Simulation summary

Calculations on CdNiSe2 (space group R3m) (-0.8% biaxial strain in the (0001) plane) with PBE yield a lattice parameter a of 4.046 Å, a lattice parameter c of 20.18 Å, a mass density of 5.728 g/cc, an average nearest-neighbor distance of 2.431 Å, a shortest Ni–neighbor distance in the first coordination shell of 2.351 Å and a longest center-to-vertex distance in the Ni coordination polyhedron of 2.391 Å.
With PET-OMat-S (machine-learned potential), we obtain for the tantalum tungsten oxide Ta3WO8 (space group Cmmm) a G_VRH of 94.53 GPa, a Young's modulus E in the Hill approximation of 247.9 GPa, a Poisson's ratio (Voigt–Reuss–Hill average) of 0.311, a longitudinal wave velocity of the polycrystalline aggregate of 5.973 km s⁻¹, a v_t (polycrystal) of 3.128 km s⁻¹ and a θ_D from elastic constants of 452.0 K.
With WC, we obtain for ZrNb4C2N3 (space group R3m) an electronic density of states near the Fermi level (within about 0.2 eV) of 0.404 states/eV per atom.
With RPBE, we obtain for a sheet of TiSSe an electronic density of states near the Fermi level (within about 0.2 eV) of 0.200 states/eV per atom.
Calculations on CuAu-ordered GaAs0.5Sb0.5 with PET-OMAD-S+D3(BJ) (machine-learned potential) yield an elastic stiffness constant C44 of 45.47 GPa, a Poisson's ratio (Voigt–Reuss–Hill average) of 0.269, an empirical Vickers hardness estimate of 5.088 GPa, a longitudinal wave velocity of the polycrystalline aggregate of 4.342 km s⁻¹, a v_t (polycrystal) of 2.440 km s⁻¹ and a θ_D from elastic constants of 277.7 K.
With SevenNet-l3i5 (machine-learned potential), we obtain for Hg2Mg4Se5Te (space group P3m1) (remark: without LO-TO splitting) a maximum zone-center phonon frequency (no LO-TO splitting) of 271 1/cm.
Calculations on A15 Ti3Ir (space group Pm-3n) with LDA yield a calculated E_gap of 0.00 eV. Experimentally, it has a band gap of 0 eV (A15, a metal, no gap).
Calculations on the silver copper chromium oxide AgCuCr2O4 (space group C2/m) with SevenNet-l3i5+D3(BJ) (machine-learned potential) yield a G_VRH of 35.91 GPa, a Young's modulus E in the Hill approximation of 99.17 GPa, a Poisson's ratio (Voigt–Reuss–Hill average) of 0.381, a longitudinal wave velocity of the polycrystalline aggregate of 5.573 km s⁻¹, a v_t (polycrystal) of 2.444 km s⁻¹ and a θ_D from elastic constants of 361.7 K.
With PBE, we obtain for TaSbS5 (space group I4mm) an electronic density of states near the Fermi level (within about 0.2 eV) of 0.454 states/eV per atom.
Calculations on Na2BiSbO6 (space group R3) (+1% biaxial strain in the (0001) plane) with r2SCAN yield an electron effective mass m* of 0.44 m₀.
With PBE+D3(BJ), we obtain for the zinc tin oxide ZnSn3O4 (space group I4mm) (remark: without LO-TO splitting) a maximum zone-center phonon frequency (no LO-TO splitting) of 551 1/cm.
Calculations on ordered Cs0.5K0.5GeBr3 (space group Pm) (on the lattice of CsRbGe2Br6) with r²SCAN+D3(BJ) (remark: doubtful) yield a hole effective mass (harmonic mean over directions) of 2.616 m₀.
Calculations on the niobium tungsten hafnium germanide NbWHf2Ge8 (space group Pmmm) with PBEsol yield an atomic volume of 16.4 Å³ per atom.
With PBEsol, we obtain for the Fe-Ni-Bi compound FeNiBi2 (space group Cmmm) (-2.4% uniaxial strain along [100]) a longest center-to-vertex distance in the Ni coordination polyhedron of 2.800 Å and an average lateral strain of 0.885 %.
Calculations on AlB5N6 (space group P-62m) (at 1 GPa) with HSE06@PBE yield a calculated minimum vertical band gap of 5.259 eV.
With SevenNet-l3i5 (machine-learned potential), we obtain for rock-salt AgBr (at 1 GPa) an atomic volume of 24.5 Å³ per atom. When AgBr (Fm-3m) at ambient pressure is measured, the volume is 24.07 Å³/atom (diffraction).
With PET-OMat-S (machine-learned potential), we obtain for the tin silicide Sn2Si5 (space group Imma) an atomic volume of 23.8 Å³ per atom.
Calculations on Sr2TiSnO6 (space group Pmm2) (on the lattice of Ba2TiSnO6) with GW (G0W0@PBE) yield a calculated minimum vertical band gap of 3.901 eV.
With r2SCAN, we obtain for the scandium aluminum niobium oxide ScAlNb2O8 (space group C222) (+2.4% biaxial strain in the (010) plane) a lattice parameter a of 5.600 Å, a unit cell dimension b of 9.559 Å, a lattice parameter c of 5.613 Å, a mass density of 4.263 g/cc, an average nearest-neighbor distance of 1.979 Å and a shortest Sc–neighbor distance in the first coordination shell of 2.092 Å.
Calculations on the Ce-Zr-Ni compound CeZrNi4 (space group F-43m) (+1% uniaxial strain along [111]) with LDA yield an atomic volume of 13.8 Å³ per atom.
With PBE, we obtain for ordered PbZr0.5Ti0.5O3 (space group P4mm) a lowest Γ-point phonon frequency excluding acoustic modes (imaginary reported as negative) of 33.27 1/cm, a relative permittivity ε_r (electronic contribution, averaged over directions) of 6.240, a long-wavelength refractive index n_∞ averaged over polarisation directions of 2.498 and a birefringence (n_e − n_o) of -0.089. Experimentally, PbZr0.5Ti0.5O3 (alloy, P4mm) has a refractive index of 2.54 (film, ellipsometry at 633 nm). Experimentally, PbZr0.5Ti0.5O3 (perovskite, P4mm) has an electronic permittivity of 5.64 (film, spectroscopic ellipsometry).
Calculations on the lithium indium telluride LiInTe2 (space group R3m) (+2% biaxial strain in the (0001) plane) with PBEsol yield a strain perpendicular to the (0001) plane of -1.616 %.
With PBEsol, we obtain for MoNi3Ge2Si2 (space group Pm) (on the lattice of CoNi3Ge2Si2) an average nearest-neighbor distance of 2.300 Å and a mean distance d_avg of the 10 nearest atoms from the Mo site of 2.551 Å.
Calculations on LuTlPI (space group R3m) (-3.6% biaxial strain in the (0001) plane, other dimensions held) with PBE+D3(BJ) yield a calculated minimum vertical band gap of 2.328 eV.